First-principles data

## AgPS (Pnma), +2.4% biaxial strain in the (001) plane, other dimensions held
DFT-r2SCAN results
calculated band gap: 0.3 eV

## AgGaHf (P-6m2)
rev-vdW-DF2 results
elastic stiffness constant C13: 78.88 GPa
elastic stiffness constant C33: 171.5 GPa
elastic stiffness constant C44: 57.02 GPa
Poisson's ratio (Hill): 0.292
longitudinal wave velocity of the polycrystalline aggregate: 4.226 km s⁻¹
shear sound speed (polycrystalline): 2.289 km s⁻¹

## LaPPd (I4_1md)
DFT-r2SCAN results
lowest Γ-point phonon frequency excluding acoustic modes (imaginary reported as negative): 69.95 cm^-1

## lithium orthoniobate (Li3NbO4) (I4/mmm)
DFT-r2SCAN results
volume per atom: 9 A^3/atom
expt.: Li3NbO4 (C2/m): volume 9.48 Å³/atom (300 K, diffraction)

## FeB (Cmcm), +6.75% shear strain between [100] and [001]
HSE12s results
calculated band gap: 0.0 eV
expt.: unstrained FeB (Pnma): band gap 0 eV (a metal, no gap)

## ZrRuAl2 (F-43m)
DFT (LDA) results
volume per atom: 15 A^3/atom

## ordered Co2Si0.5Ge0.5 (Imma)
DFT-r2SCAN results
lowest Γ-point phonon frequency excluding acoustic modes (imaginary reported as negative): 71.09 cm^-1

## ordered Cs1.5Rb0.5Te (P-4m2), at 0.5 GPa
DFT-HSE06 results
calculated minimum direct band gap: 2.643 eV

## CuNi7 (Fm-3m)
DFT-HSE06 results
volume per atom: 11 A^3/atom

## Al2LiTi3 (Cmmm)
DFT-PBEsol results
lowest Γ-point phonon frequency excluding acoustic modes (imaginary reported as negative): 189.1 cm^-1
λ_e-ph: 0.373
electron MFP at room temperature: 3.705 nm

## Mn3Pb (P63/mmc)
HISS results
near-Fermi-level density of states (DOS, window half-width ≈ 0.2 eV): 0.497 states/eV per atom
spin polarisation in the vicinity of the Fermi level: -33.48 %
highest spin magnetic moment among all atomic sites: 4.628 μ_B

## Cd2HgSSe3Zn (Cm)
DFT-PBEsol results
heat of formation: -0.5 eV/atom